DFT results

Formula & Space group & Case & Method & V/N [Å³ per atom] & expt. \\
\hline
Sr2HfGeO6 & Fm-3m & at 5 GPa & PBEsol & 12 & - \\
BiSbSe$_3$ & R3m & R3m ordering, 50% unlike pairs & PBE+D3(BJ) & 27 & - \\
MoReSe3Te & P3m1 & at 6 GPa & r2SCAN+D3(BJ) & 20 & - \\
ordered Mg$_{0.75}$Zn$_{0.25}$O & R$\bar{3}$m & uniaxial strain ε = -0.5% along [0001] & rigid-ion Morse (force field) & 9 & - \\
Ir$_5$B$_4$ & P6$_3$/mmc & +1% (0001) biaxial strain & PET-OMAD-S (machine-learned potential) & 11 & - \\
LaBiAl2O6 & R32 & - & SevenNet-0 (machine-learned potential) & 11 & - \\
hexagonal gadolinia & - & +1% (0001) biaxial strain & r²SCAN & 14 & unstrained Gd2O3 (Ia-3): volume 15.70 Å³/atom (diffraction) \\
BaCd2CTe & P3m1 & - & PET-MAD-S 1.6 (machine-learned potential) & 26 & - \\
MnCrP$_2$S$_6$ & C2 & +1.5% (001) biaxial strain & rev-vdW-DF2 & 19 & - \\
zinc-blende BP & F-43m & - & SCAN & 12 & volume 11.68 Å³/atom (diffraction) \\
Pb3Zn3TeS2Se3 & P31m & - & PBE & 30 & - \\
cubic SZO & Pm$\bar{3}$m & - & PBEsol & 14 & SrZrO3 (Pnma): volume 13.79 Å³/atom (diffraction) \\
ordered Sn$_{0.25}$Si$_{0.25}$Ge$_{0.5}$ & P3m1 & - & PET-MAD-S 1.6 (machine-learned potential) & 25 & - \\
Sn$_3$Cu$_2$AuNi$_6$ & P$\bar{3}$m1 & - & PBEsol & 13 & - \\
ordered GaHf$_{0.5}$Zr$_{0.5}$P$_2$F & Imm2 & under 6 GPa & PET-OMAD-S+D3(BJ) (machine-learned potential) & 17 & - \\
AlMg & R$\bar{3}$m & - & PBE & 20 & - \\
ordered Cd$_{0.5}$Zn$_{0.5}$O & Cm & - & PET-MAD-S 1.6+D3(BJ) (machine-learned potential) & 14 & - \\
FeBi$_2$LaO$_6$ & R3 & - & PBE & 16 & - \\
SnAgCu$_2$ & Fm$\bar{3}$m & - & r²SCAN & 16 & - \\
InYN$_2$ & P4/mmm & -1% (001) biaxial strain & r²SCAN & 14 & - \\
NbVO$_5$ & Pm & -0.8% (001) biaxial strain & PET-OMat-S+D3(BJ) (machine-learned potential) & 12 & - \\
RuTiBa$_2$O$_6$ & Fm$\bar{3}$m & - & MACE-MPA-0 (machine-learned potential) & 13 & - \\
LiRuY2 & Fm-3m & - & PBEsol+SOC & 20 & - \\
SnHfS$_4$ & Cmmm & under 1 GPa & PBE & 23 & - \\
Ti2CN & R-3m & +1.5% biaxial strain in the (0001) plane & PET-OMat-S (machine-learned potential) & 10 & - \\
Al$_3$YLa$_2$O$_9$ & Cmmm & +1.2% (001) biaxial strain & PBE & 11 & - \\
AlSc$_2$N$_3$ & I$\bar{4}$m2 & - & PBE & 13 & - \\
ordered Ge$_{0.5}$Si$_{2.5}$N$_4$ & I$\bar{4}$ & +2% (110) biaxial strain & GFN1-xTB (tight binding) & 11 & - \\
In$_6$O & R$\bar{3}$m & - & MACE-MPA-0 (machine-learned potential) & 33 & - \\
PtHfSi$_2$ & Pmc2$_1$ & -3.6% (010) biaxial strain & PBE & 16 & - \\
In2Al2NAs3 & Pm & +1.2% uniaxial strain along [100] & LDA & 21 & - \\
Zr$_3$SrBa$_2$O$_9$ & P$\bar{3}$m1 & - & PBE & 15 & - \\